Simulation summary

Ti2GaC MAX phase (space group P63/mmc), -1.2% uniaxial strain along [0001]; PET-OMAD-S (machine-learned potential); atomic volume 13 Å3/atom
C24H20Si (space group P-421c, No. 114), +0.5% biaxial strain in the (110) plane; r²SCAN+D3(BJ); atomic volume 10 Å3/atom [expt.: unstrained C24H20Si (P-421c): volume 10.29 Å³/atom (293 K, diffraction)]